First-principles data

TbB4 (P4/mbm) by r²SCAN+D4 => C33 466 GPa, C44 122 GPa, C66 144 GPa
Be (P6_3/mmc) by HSE06+D3 => C33 445 GPa, C44 199 GPa, C66 159 GPa [experiment: C33 336.4 GPa (hcp, single crystal), C44 166.2 GPa (hcp, single crystal, lowest temperature with data), C66 136 GPa (single crystal)]
C15 YAl2 by BEEF-vdW => C33 179 GPa, C44 58.3 GPa, C66 58.3 GPa
SrIn2As2 (P6_3/mmc) by r²SCAN0 => C33 103 GPa, C44 34.1 GPa, C66 37.9 GPa
rhombohedral Sb2Te3 (R-3m) by GGA-PBE => C33 10.8 GPa, C44 9.0 GPa, C66 23.4 GPa
antifluorite Na2S (Fm-3m) by LAK => C33 61.9 GPa, C44 22.6 GPa, C66 22.6 GPa [experiment: C44 21.3 GPa (antifluorite)]
LuNi2B2C (I4/mmm) by revPBE+D3 => C33 328 GPa, C44 59.0 GPa, C66 161 GPa [experiment: C33 306.8 GPa (77 K, ultrasonic phase method), C44 59.7 GPa (77 K, ultrasonic phase method), C66 157.1 GPa (77 K, ultrasonic phase method)]
hcp Re (P6_3/mmc) by HSEsol => C33 788 GPa, C44 161 GPa, C66 220 GPa [experiment: C33 717 GPa (hexagonal, single crystal, 293 K, ultrasonic), C44 162.5 GPa (single crystal, 298 K, adiabatic), C66 171.4 GPa (hexagonal, single crystal, 298 K)]
alpha-Mg3Bi2 (P-3m1) by LDA => C33 77.0 GPa, C44 16.2 GPa, C66 16.0 GPa
Mg2Pb (Fm-3m) by MS2 => C33 68.3 GPa, C44 28.2 GPa, C66 28.2 GPa [experiment: C44 30.9 GPa]
CaSnO3 (Pnma) by LDA => C33 263 GPa, C44 74.0 GPa, C66 95.9 GPa
rocksalt ZrC (Fm-3m) by HSEsol => C33 521 GPa, C44 176 GPa, C66 176 GPa [experiment: C44 159.3 GPa (single crystal, 298 K, carbon-deficient, ZrC0.89 to ZrC0.94)]
Fe7C3 (Pnma) by B3LYP (remark: it relaxed far from the starting structure; perhaps far from converged in the k-mesh) => C33 242 GPa, C44 69.5 GPa, C66 60.3 GPa
ilmenite FeTiO3 by AM05 => C33 268 GPa, C44 50.3 GPa, C66 77.3 GPa
filled skutterudite CeRu4Sb12 by r²SCAN+rVV10 => C33 218 GPa, C44 49.2 GPa, C66 49.2 GPa
Mo (Im-3m) by rVV10 => C33 448 GPa, C44 104 GPa, C66 104 GPa [experiment: C44 109 GPa (body-centered cubic, quoted earlier experiment)]
filled skutterudite PrFe4P12 by BLYP => C33 266 GPa, C44 102 GPa, C66 102 GPa
α-Sn (Fd-3m) by RPBE => C33 51.1 GPa, C44 25.2 GPa, C66 25.2 GPa [experiment: C44 36.2 GPa (gray tin)]
C15 ZrMo2 (Fd-3m) by BLYP => C33 224 GPa, C44 52.5 GPa, C66 52.5 GPa
Zr3Al (Pm-3m) by vdW-DF2 => C33 136 GPa, C44 66.0 GPa, C66 66.0 GPa
zircon TbVO4 by revTPSS => C33 312 GPa, C44 44.8 GPa, C66 15.1 GPa [experiment: C66 13.1 GPa]
gillespite I (BaFeSi4O10) by HSE06 => C33 95.6 GPa, C44 17.8 GPa, C66 46.6 GPa
cubic SrF2 (Fm-3m) by B3LYP => C33 121 GPa, C44 30.1 GPa, C66 30.1 GPa [experiment: C44 31.7 GPa]
GdB6 (Pm-3m) by revPBE+D3 => C33 489 GPa, C44 54.0 GPa, C66 54.0 GPa [experiment: C44 42 GPa (single crystal, 200 K, ultrasonic)]
Pb (Fm-3m) by BEEF-vdW => C33 43.8 GPa, C44 16.8 GPa, C66 16.8 GPa [experiment: C44 14 GPa (single crystal, 298 K)]
hexagonal La2O3 (P-3m1) by revTPSS => C33 125 GPa, C44 65.8 GPa, C66 42.6 GPa
MnSiO3 (P21/c) by vdW-DF3-opt2 => C33 234 GPa, C44 52.1 GPa, C66 40.1 GPa
geikielite (MgTiO3) (R-3) by optB86b-vdW => C33 264 GPa, C44 80.7 GPa, C66 93.8 GPa
rock-salt YSb (Fm-3m) by r²SCAN+rVV10 => C33 160 GPa, C44 28.3 GPa, C66 28.3 GPa
Bi2MnTe4 (R-3m) by vdW-DF-cx => C33 46.5 GPa, C44 27.4 GPa, C66 23.5 GPa
cubic Hf3N4 (I-43d) by r²SCAN => C33 402 GPa, C44 104 GPa, C66 104 GPa
tetragonal zircon BiVO4 (I41/amd) by rVV10 => C33 256 GPa, C44 33.5 GPa, C66 8.0 GPa